First-principles data

Ba₂SnPbTi₄O₁₂ (space group Amm2, No. 38)
functional: rSCAN
theoretical band gap: 1.93 eV

Ni-Ru compound NiRu (space group P4/mmm, No. 123), (110) surface plane, thickness t = 10.9 Å
functional: PBE
remark: doubtful: it includes the strain energy of another functional's geometry
surface energy: 2.54 J/m2

Ru-Co-Ni compound RuCoNi (space group P3m1, No. 156)
functional: PBEsol
remark: without LO-TO splitting
top optical phonon: 275 cm-1

gamma-alane, (010) surface plane, thickness t = 11.0 Å
functional: HSE03
theoretical band gap: 3.72 eV
experiment: bulk AlH3 (R-3c): optical gap 3.72 eV (powder, UV-vis diffuse reflectance absorption edge)

PdCoOSe (space group R3m, No. 160)
functional: PBE
density of states within about 0.2 eV of the Fermi level: 0.695 states/eV per atom
mean Fermi velocity: 1.984 10⁵ m/s

bcc iron (space group Im3̄m, No. 229), (001) surface plane, thickness t = 15.6 Å
functional: PET-OMat-S (machine-learned potential)
surface energy: 2.67 J/m2
experiment: Fe (bcc, Im-3m): mean surface energy 2.1 J/m²

tungsten molybdenum carbide (WMoC) (space group P2₁2₁2, No. 18), (010) surface plane, thickness t = 7.8 Å
functional: PBE
work function: 3.82 eV

Sc5AlN6 (space group C2/m), C substituting for N (next to 6 Sc), 1 in 12
functional: PBE
substitution energy: 3.79 eV

ordered Cd₀.₅Zn₀.₅Te (space group Cm, No. 8), (010) surface plane, thickness t = 6.6 Å
functional: PBE
electron affinity: 3.55 eV

Ge₄H, freestanding sheet, outermost H replaced by Br
functional: PBEsol
theoretical band gap: 0.19 eV

VTaC2 (space group R-3m), (10-10) surface, 3.6 Å film
functional: PBE
work function: 3.94 eV

MoRu (space group P-6m2), (11-20) surface, 5.5 Å film
functional: PBE
density of states within about 0.2 eV of the Fermi level: 1.140 states/eV per atom

As2Se3 (space group C2/m), sheet, 1 layer
functional: GLLB-SC
mean electron mass: 0.13 m_e

hexagonal FeTe (space group P63/mmc), neutral Te vacancy, 32-atom cell
functional: PBE
mean outward shift of the defect site's first shell of neighbours: 0.034 Å
largest shift of a host atom: 0.106 Å

chalcopyrite AgAlSe2 (space group I-42d)
functional: r2SCAN
theoretical smallest direct gap: 1.786 eV
experiment: band gap 2.7 eV (powder, diffuse reflectance)

Rb2AlGaO4 (space group I-4m2)
functional: PBEsol
density: 4.006 g/cm³
mean distance to the nearest neighbour: 2.161 Å
mean distance from Al to its 4 nearest neighbours: 1.737 Å
mean distance from Ga to its 4 nearest neighbours: 1.810 Å

In₂AlSb₂As (space group Imm2, No. 44), (010) surface plane, thickness t = 6.6 Å
functional: MACE-MPA-0 (machine-learned potential)
surface energy: 0.39 J/m2

stishovite (SiO2) (space group P42/mnm), N substituting for O, 1 in 16
functional: HSE06@PBE
theoretical widest gap near the Fermi level: 4.417 eV
theoretical gap between filled and empty levels: 2.747 eV
net spin moment of the cell: 1 μB
largest spin moment on one atom: 0.285 μB
experiment: undoped SiO2 (P42/mnm): optical gap 8.75 eV (single crystal, 290 K, optical absorption threshold)

Ge₂SbAuTe₅ (space group P3m1, No. 156), point defect Al_Ge (site 1 of 2), 1 out of 8
functional: r2SCAN
remark: doubtful: it includes the strain energy of another functional's geometry
substitution energy: -0.88 eV

cobalt ruthenium silicide (CoRuSi₄) (space group P4/mmm, No. 123)
functional: LDA
density of states within about 0.4 eV of the Fermi level: 0.419 states/eV per atom

ordered Bi₂SeS₁.₅Te₀.₅ (space group Cm, No. 8)
functional: HSE06
theoretical band gap: 0.91 eV

WReS3Se (space group P3m1), P substituting for S (site 1 of 3), 16.7% P
functional: r2SCAN+rVV10
density of states within about 0.4 eV of the Fermi level: 0.235 states/eV per atom

PdNi2 (space group P-3m1), (10-10) surface, 4.6 Å film
functional: r2SCAN
net moment: 0.69 μB/atom

ordered AlP₀.₂As₀.₆Sb₀.₂ (space group R3m, No. 160)
functional: PET-MAD-S 1.6 (machine-learned potential)
shear modulus (Hill average): 37.60 GPa
Young's modulus (Hill average): 94.64 GPa
elastic constant C11: 119.9 GPa
elastic constant C12: 40.37 GPa
elastic constant C13: 33.02 GPa
elastic constant C33: 135.8 GPa